DFT results

Al2SrSi2O8 (space group P-3), lattice parameters set to BaAl2Si2O8 values by DD-r²SCANH → computed band gap Eg 8.81 eV
rhombohedral TiBaO3 by PBEsol → computed band gap Eg 2.32 eV [expt.: TiBaO3 (perovskite, P4mm): band gap = 3.3 eV (approximate)]
stranskiite (Zn2CuAs2O8) by TPSSh → computed band gap Eg 2.50 eV
SrPbC4N4S4 (space group C2), on the lattice of BaPbC4N4S4 by HSE06 → computed band gap Eg 3.92 eV
PbCoRuO6 (space group P312) by HSE06 (remark: doubtful) → computed band gap Eg 1.10 eV
Ag2O3 (space group Fdd2) by r²SCAN0 → computed band gap Eg 2.85 eV
ordered Ga0.5Al0.5N (space group P-4m2), at 5 GPa by HSE06 → computed band gap Eg 4.27 eV
BiSBr (space group P6_3mc), lattice parameters set to BiSeBr values by rev-vdW-DF2 → computed band gap Eg 1.59 eV [expt.: unstrained BiSBr (Pnma): band gap = 1.95 eV (experimental value quoted from Springer Materials)]
VNO2F6 (space group Cmmm) by optPBE-vdW → computed band gap Eg 2.99 eV
TiZnO3 (space group Pnma), lattice parameters set to ZnZrO3 values by M11 (remark: doubtful: a control may not isolate what it is meant to, or may not be quite as described) → computed band gap Eg 9.08 eV [expt.: unstrained TiZnO3 (R-3): band gap = 3.1 eV]
MoHf3C2Si2 (space group P3m1) by HISS → computed band gap Eg 0.00 eV
MoPdNi2Ge2 (space group P4mm) by rMS-RPBEl → computed band gap Eg 0.00 eV
Al5In2As5Sb2 (space group R3m) by TASK → computed band gap Eg 1.55 eV
Al4AgCuIr2 (space group C222) by PBEsol → computed band gap Eg 0.00 eV
cadmoselite (CdSe), biaxially strained by -1.5% in the (0001) plane by WC → computed band gap Eg 0.48 eV [expt.: unstrained CdSe (hexagonal, P63mc): band gap = 1.8 eV]
CuAgZnGeS4 (space group I-4), +2.25% shear strain between [110] and [001] by vdW-DF2 → computed band gap Eg 0.00 eV
cubic double perovskite WMgBa2O6 by r2SCAN → computed band gap Eg 3.33 eV
Al2BaO4 (space group C2), under uniaxial strain of -3.6% in the [001] direction, other dimensions fixed by HSE06 → computed band gap Eg 6.11 eV [expt.: Al2BaO4 (P63): optical gap = 6.5 eV (roughly, at 10 K, by ultraviolet excitation spectroscopy, on a powder)]
Pt2NiCuAl2 (space group R3m), +6.75% shear strain between [1-100] and [11-20] by rMS-RPBEl → computed band gap Eg 0.00 eV
RbKMg2Sb2 (space group P4mm) by HLE17 → computed band gap Eg 1.70 eV
Zn2CdSSe2 (space group Imm2), lattice parameters set to MgZn2SSe2 values by r2SCAN → computed band gap Eg 1.70 eV
S (space group P3_221) by PBEsol0 → computed band gap Eg 4.03 eV [expt.: S (Fddd): band gap = 2.5 eV]
Ru2NbTi (space group C2/m) by HISS → computed band gap Eg 0.00 eV
GaSb (space group R-3m), uniaxial strain ∥ [0001]: +2% by AM05 → computed band gap Eg 0.00 eV [expt.: unstrained GaSb (phase not stated): band gap = 0.67 eV (near room temperature)]